We ran optB88-vdW on CsIrS₂ (#194) and found that its mean atomic volume is 22.8 Å³ per atom.

When Y₄SeO₃F₄ (#107) is calculated with SevenNet-0 (machine-learned potential), the mean atomic volume is 14.0 Å³ per atom.

When LaMo₂Si₂C (#123) is calculated with DFT-LDA, the mean atomic volume is 15.7 Å³ per atom.

We ran GGA-PBEsol on GeSi₃ (#156) and found that its mean atomic volume is 20.6 Å³ per atom.

When cesium silver bismuth bromide (#225) (at 4 gigapascals) is calculated with TM, the mean atomic volume is 31.7 Å³ per atom.

When Ta₂MoN₃ (#155) (ε_[0001] = +2%, uniaxial) is calculated with r2SCAN+SOC, the mean atomic volume is 10.7 Å³ per atom.

We ran r²SCAN on RbBrF6 (R-3m) and found that its mean atomic volume is 16.2 Å³ per atom.

We ran GGA-PBEsol on Ba2TlInSb2 (Cm) and found that its mean atomic volume is 36.7 Å³ per atom.

When VNbO5 (P4/nmm) is calculated with HSE06+D3, the mean atomic volume is 13.6 Å³ per atom.

We ran HISS on TiPd₂Sb (#123) and found that its mean atomic volume is 16.4 Å³ per atom.

We ran vdW-DF2 on Sr2CuO2F2 (I4/mmm) and found that its mean atomic volume is 15.3 Å³ per atom.

We ran SevenNet-l3i5 (machine-learned potential) on LaZrPt₂Ge₂ (#164) and found that its mean atomic volume is 20.4 Å³ per atom.

We ran r²SCAN on 4H-zinc sulfide (#186) (ε_[0001] = +1%, uniaxial) and found that its mean atomic volume is 19.7 Å³ per atom. Experimentally, unstrained ZnS (4-layer polytype, P63mc) has a volume of 19.81 Å³/atom (diffraction).

We ran HISS on gadolinium vanadate (#125) and found that its mean atomic volume is 12.0 Å³ per atom. Experiment gives GdVO4 (I41/amd) a volume of 13.63 Å³/atom (diffraction).

We ran PET-MAD-S 1.6 (machine-learned potential) on K₆Au₂IBr₃ (#5) and found that its mean atomic volume is 37.8 Å³ per atom.

When InBiS2 (C2/m) (at 4 GPa) is calculated with HSE, the mean atomic volume is 24.1 Å³ per atom.

We ran optB86b-vdW on lanthanum trialuminide (#221) and found that its mean atomic volume is 21.9 Å³ per atom.

When AgHg2InS4 (I-42m) is calculated with WC, the mean atomic volume is 25.0 Å³ per atom.

When SrPbP (#129) (at 4.5 gigapascals) is calculated with HSE, the mean atomic volume is 27.4 Å³ per atom.

When NaLi2AgI4 (I-42m) is calculated with SevenNet-0 (machine-learned potential), the mean atomic volume is 36.4 Å³ per atom.

When InSbSSe2 (P3m1) is calculated with HSE06+D3(BJ), the mean atomic volume is 24.0 Å³ per atom.

We ran BLYP on Rh₅Sn (#65) and found that its mean atomic volume is 16.0 Å³ per atom.

We ran MACE-MPA-0 (machine-learned potential) on Hg2SSe (I-42d) and found that its mean atomic volume is 29.0 Å³ per atom.

We ran GGA-PBEsol on MgHg₂Zn₂O₅ (#160) and found that its mean atomic volume is 13.7 Å³ per atom.